Calculations on MgHgZn$_2$S$_4$ (space group P3m1) ((0001) biaxial strain, ε = +1.2%) with PET-OMat-S (machine-learned potential) yield a volume of 22.9 Å³ per atom.
Measurements on GaAs (F-43m) find a volume of 22.59 Å³/atom (diffraction). Calculations on ZB GaAs with PBEsol+D3(BJ) yield a volume of 22.5 Å³ per atom.
In the lab, unstrained HgBr2 (Cmc21) shows a volume of 32.73 Å³/atom (diffraction). With r²SCAN+D3(BJ), we obtain for HgBr$_2$ (space group P4$_2$/nmc) ((001) biaxial strain, ε = -2%) a volume of 32.8 Å³ per atom.
With PET-OMat-S (machine-learned potential), we obtain for IrCo$_3$ (space group P$\bar{6}$m2) ((0001) biaxial strain, ε = -2%) a volume of 11.7 Å³ per atom.